DFT results

compound & space group & case & functional & remark & result & experimental value \\
\hline
BaCdSe$_{2}$ & R-3m & P = 6 GPa & PBE & - & lattice parameter along the a axis 4.303 Å; lattice constant c 20.02 Å; mass per unit volume 6.329 g/cc; average nearest-neighbor distance 2.928 Å & - \\
La$_{2}$NiSiO$_{6}$ & P4/mmm & P = 6 GPa & PBEsol & not the ground state & lattice parameter along the a axis 3.705 Å; lattice constant c 7.624 Å; mass per unit volume 7.308 g/cc; average nearest-neighbor distance 1.954 Å; shortest Ni–neighbor distance in the first coordination shell 1.853 Å; longest Ni–neighbour distance in the first coordination sphere 1.853 Å & - \\
SnO$_{2}$ & P6$_{2}$22 & - & PBE & - & lattice parameter along the a axis 6.032 Å; lattice constant c 6.651 Å; mass per unit volume 3.583 g/cc; average nearest-neighbor distance 1.951 Å & SnO2 (P42/mnm): density = 7 g/cm³ (288 to 298 K) \\
Dy$_{3}$Ir$_{2}$Ni$_{3}$ & P6$_{3}$/mmc & - & PBE & - & lattice parameter along the a axis 4.958 Å; lattice constant c 13.19 Å & - \\
Zn$_{2}$GeSiN$_{4}$ & Pc & uniaxially strained by -1% along [001] & PBEsol & - & lattice parameter along the a axis 5.116 Å; unit-cell edge length b 6.354 Å; lattice constant c 5.284 Å; mass per unit volume 5.559 g/cc; average nearest-neighbor distance 1.842 Å; shortest Ge–neighbor distance in the first coordination shell 1.842 Å & - \\
TiWSi4 & Amm2 & -0.8% biaxial strain in the (001) plane & PBE & - & lattice parameter along the a axis 3.863 Å; unit-cell edge length b 3.354 Å; lattice constant c 13.01 Å; mass per unit volume 6.778 g/cc; average nearest-neighbor distance 2.556 Å; shortest Ti–neighbor distance in the first coordination shell 2.616 Å & - \\
CoZrP$_{2}$ & P4/nmm & - & PBE & - & lattice parameter along the a axis 3.596 Å; lattice constant c 8.913 Å; mass per unit volume 6.111 g/cc; average nearest-neighbor distance 2.440 Å; shortest P–neighbor distance in the first coordination shell 2.240 Å; longest P–neighbour distance in the first coordination sphere 2.738 Å & - \\
TeMoO6 & P4/mmm & at 6 GPa & PBEsol & - & lattice parameter along the a axis 3.760 Å; lattice constant c 7.512 Å; mass per unit volume 4.997 g/cc; average nearest-neighbor distance 1.874 Å; shortest Mo–neighbor distance in the first coordination shell 1.864 Å; longest Mo–neighbour distance in the first coordination sphere 1.880 Å & - \\
Cd$_{2}$Mn$_{3}$O$_{8}$ & C2/m & biaxially strained by -3% in the (010) plane & LDA & - & lattice parameter along the a axis 10.30 Å; unit-cell edge length b 5.873 Å; lattice constant c 4.715 Å; mass per unit volume 6.387 g/cc; average nearest-neighbor distance 1.886 Å; shortest O–neighbor distance in the first coordination shell 1.832 Å & Cd2Mn3O8 (C2/m): a = 10.8, b = 5.8, c = 4.93 Å (powder X-ray diffraction, on the paper's own axes) \\
BiSbO$_{4}$ & Cmmm & - & PBE & - & lattice parameter along the a axis 7.195 Å; unit-cell edge length b 7.434 Å; lattice constant c 3.310 Å; mass per unit volume 7.406 g/cc; average nearest-neighbor distance 2.073 Å; shortest Sb–neighbor distance in the first coordination shell 1.973 Å & - \\
dyscrasite (Ag$_{3}$Sb) & Pmm2 & - & PBEsol & - & lattice parameter along the a axis 3.144 Å; unit-cell edge length b 4.687 Å; lattice constant c 5.110 Å; mass per unit volume 9.819 g/cc; average nearest-neighbor distance 2.899 Å & a = 2.979, b = 4.813, c = 5.215 Å (diffraction, on the paper's own axes), density = 9.74 g/cm³ (dyscrasite) \\
tetragonal BaTiO3 & P4mm & - & PBEsol & - & lattice parameter along the a axis 3.968 Å; lattice constant c 4.070 Å; mass per unit volume 6.045 g/cc; average nearest-neighbor distance 2.089 Å & a = 3.992, c = 4.036 Å (ferroelectric tetragonal perovskite, 300 K), density = 6000 kg/m³, or 6 g/cm³ (tetragonal) \\